Calculated properties

formula, space group, functional, volume [Å³ per atom], lab value
tetragonal Na₂BrF, "P4/mmm, no. 123", vdW-DF-cx, 21.5, -
Sb2SSeTe, R3m, DFT (LDA), 26.2, -
monoclinic HfSnS₄ (hafnium tin sulfide), "Cm, no. 8", MACE-MPA-0+D3(BJ) (machine-learned potential), 21.9, -
monoclinic Hf₄ZrS₁₀ (hafnium zirconium sulfide), "C2/m, no. 12", PBE+D3(BJ), 21.7, -
orthorhombic Pt₂GeSi, "Pmc2₁, no. 26", DFT-r2SCAN, 15.8, -
layered hexagonal AlN, P63/mmc, DFT-PBEsol, 9.8, AlN (P63mc): volume = 10.43 Å³/atom (diffraction)
tetragonal Bi₄O₄BrCl₃, "I4mm, no. 107", PBE+D3(BJ), 19.3, -
tetragonal MgHgTe₂ (magnesium mercury telluride), "P4̄m2, no. 115", RPBE, 36.5, -
orthorhombic GaAlAs₂ (gallium aluminum arsenide), "Pmn2₁, no. 31", DFT (LDA), 22.6, -
orthorhombic B₃N₂As, "Imm2, no. 44", DFT-PBE, 8.3, -
triclinic Mg₃HgZn₂O₆ (magnesium mercury zinc oxide), "P1, no. 1", DFT (LDA), 12.4, -
normal spinel Mg₂SnO₄, -, PW91, 11.6, -
monoclinic Li₂GaAlO₄ (lithium gallium aluminum oxide), "C2/m, no. 12", DFT-PBE, 8.7, -
Ag, Fm-3m, SCC-DFTB (tight binding), 19.3, "volume = 17.05 Å³/atom (293 K, diffraction)"
monoclinic BiSbTe₃, "P2/m, no. 10", PBE+D3(BJ), 33.0, -
Ga2AlAs3, Imm2, DFT-PBE, 23.9, -
orthorhombic Hf₂TiCN₂, "Imm2, no. 44", MACE-MPA-0 (machine-learned potential), 11.3, -
cubic Ge₇C, "P4̄3m, no. 215", MACE-MPA-0 (machine-learned potential), 19.9, -
monoclinic Si₂GeO₆, "C2, no. 5", DFT (LDA), 11.8, -
hexagonal KCaCO₃F, "P6̄m2, no. 187", DFT-r2SCAN, 14.2, "volume = 14.34 Å³/atom (295 K, diffraction)"
cubic AlGa₃N₄ (aluminum gallium nitride), "P4̄3m, no. 215", PET-OMat-S (machine-learned potential), 11.5, -
orthorhombic TiNiSi₂ (titanium nickel silicide), "Pmn2₁, no. 31", DFT (LDA), 12.3, -
chalcopyrite CdSnAs₂, -, DFT-PBEsol, 28.0, -
Mg6CdHgZn4O12, P1, DFT-PBEsol, 12.6, -